## Ga₂IrHf₅ [No. 69], neutral Ir-on-Ga antisite defect (IrGa), calculated in a cell of 32 atoms
DFT-r2SCAN results
avg. 1NN radial relaxation around the defect (+ outward, − inward): -0.011 angstrom
displacement d_max of the most displaced host atom: 0.131 angstrom

## ordered In₀.₁₂₅Ga₀.₈₇₅P₀.₁₂₅Sb₀.₈₇₅ [No. 8], neutral vacancy on the Sb sublattice (VSb) (site 3 of 7), pure-element reservoirs, 32-atom supercell
vdW-DF2 results
remark: doubtful: it includes the strain energy of another functional's geometry
E_form: 0.9 eV

## ordered Hf₀.₂₅Zr₀.₅Ti₀.₂₅O₂ [No. 12], substitutional H on the O site (HO) (next to 1 Hf and 2 Zr), sublattice concentration 1/24
DFT-HSE06 results
calculated widest DOS gap near the Fermi level EF: 2.587 eV
calculated energy of the lowest unoccupied state relative to the highest occupied state: 1.651 eV
total spin moment ms of the cell: 1 μB
largest single-site spin moment (m_max): 0.763 μB

## TiLi₂O₃ [No. 15]
DFT-r2SCAN results
cell volume per atom: 9 Å³ per atom

## Ca3PBr3 [Pm-3m], Cu substituting for Ca, 16.7% Cu
DFT-r2SCAN results
mean distance between the dopant and its 6 nearest neighbours: 2.904 angstrom
change in average atomic volume: -1.423 %

## AuAgIn4 [P4/mmm], Pt substituting for Ag, 1 in 4
DFT-PBEsol results
N(E) within ~0.4 eV of EF: 0.342 states/eV per atom

## PdBaTe (110) surface [No. 109], 11.4 Å slab
BEEF-vdW results
remark: doubtful: it includes the strain energy of another functional's geometry
surface energy σ: 0.5 J m-2

## CsAgTeS3 [P21/c], Se substituting for S (site 3 of 3), 1 in 12
DFT-r2SCAN results
substitution energy E_sub: 0.1 eV

## CuY₂Ca [No. 123]
DFT (LDA) results
remark: doubtful: it includes the strain energy of another functional's geometry
enthalpy of formation: 0.0 eV/atom

## Cs3KNa4Se2Te2 [I4mm]
DFT-PBEsol results
electron effective mass m*: 0.23 m_0

## rutile-type RuO₂
HISS results
cell volume per atom: 10 Å³ per atom
experiment: volume = 10.45 Å³/atom (diffraction)

## Au₂PtY [No. 119], neutral vacancy on the Au sublattice (VAu) (site 2 of 2), pure-element reservoirs, 36-atom supercell
DFT-PBEsol results
E_form: 1.4 eV